Calculations on antifluorite Li2S (space group Fm-3m) with PET-OMAD-S (machine-learned potential) yield a cell volume per atom of 15.0 Å3/atom. Measurements on it find a volume of 15.62 Å³/atom (diffraction).
With PBE, we obtain for the (0001) surface plane of Cu2HfP2 (space group No. 164) (12.1 Å film) an electronic DOS in a window of about ±0.2 eV centered on the Fermi energy of 0.166 states/eV per atom.
Calculations on a neutral indium-on-gallium antisite (In(Ga)) in InGaN2 (space group No. 156) (36-atom cell) with HSE06@PBE yield a computed max. energy gap near E_F of 1.369 eV and a computed energy separation between the highest filled and lowest empty states of 1.369 eV. As measured, In0.5Ga0.5N (alloy, wurtzite, P63mc) has a band gap of 1.75 eV (film, 295 K, optical absorption).
Calculations on a (110) film of CoPt (about 11 Å thick, with Si for the outermost Pt) with WC (remark: doubtful) yield a spin polarisation of the electronic states near the Fermi level of -55.76 %.
Calculations on the (111) surface plane of fluorite-type CoSi2 (18.4 Å film) with PBE yield an electronic DOS in a window of about ±0.2 eV centered on the Fermi energy of 0.476 states/eV per atom.
Calculations on a zinc substitutional on nickel (Zn(Ni)) in CuAl2-type Ta2Ni (1 in 8) with r2SCAN yield a substitution energy E_sub of 0.96 eV.
Calculations on the (110) surface plane of fcc Cu (5.1 Å film) with revPBE (remark: doubtful: it includes the strain energy of another functional's geometry) yield a specific surface energy of 1.39 J/m². Measurements on Cu (Fm-3m) find a mean surface energy of 1.725 J/m².
Calculations on a sheet of In2SeS (space group Cm) (2 layers) with r²SCAN+rVV10 yield a valence band maximum below the vacuum level of 6.12 eV.
With MACE-MPA-0+D3(BJ) (machine-learned potential), we obtain for La4SeSO12 (space group No. 5) a formation energy per atom of -2.83 eV/atom.
Calculations on In2AlGaP3As (space group No. 8) with MACE-MPA-0 (machine-learned potential) yield a v_t (polycrystal) of 2.845 km s⁻¹ and a θ_D^el of 326.9 K.
With PW91, we obtain for Na2LiN3C3O3 (space group No. 8) (remark: doubtful: it includes the strain energy of another functional's geometry) a mixing energy relative to NaNCO and LiNCO in the R3m structure of 3.403 meV/atom.
Calculations on the neutral nitrogen vacancy (V(N)) (site 2 of 2) in beta-Si3N4 (28-atom cell) with PBE+D3 yield a computed max. energy gap near E_F of 1.101 eV and a computed energy separation between the highest filled and lowest empty states of 0.000 eV. Experimentally, undoped Si3N4 (amorphous) has a band gap of 5.0 eV (approximate value).